Simulation summary

formula	symmetry	experiment	method	result
BaMn<sub>2</sub>As<sub>2</sub>	I4/mmm	a = 4.168, c = 13.468 Å (tetragonal ThCr2Si2-type, 300 K, neutron powder diffraction)	PBEsol	lattice parameter a 4.010 Å; unit cell dimension c 13.02 Å; density ρ 6.297 g/cm3; average nearest-neighbour interatomic distance 2.636 Å; distance from manganese to the closest atom in its first coordination shell 2.449 Å; longest Mn–X distance (X = first-shell neighbor) 2.449 Å
InGa<sub>4</sub>YN<sub>6</sub>	P3m1	-	PBEsol0	theoretical direct band gap 2.534 eV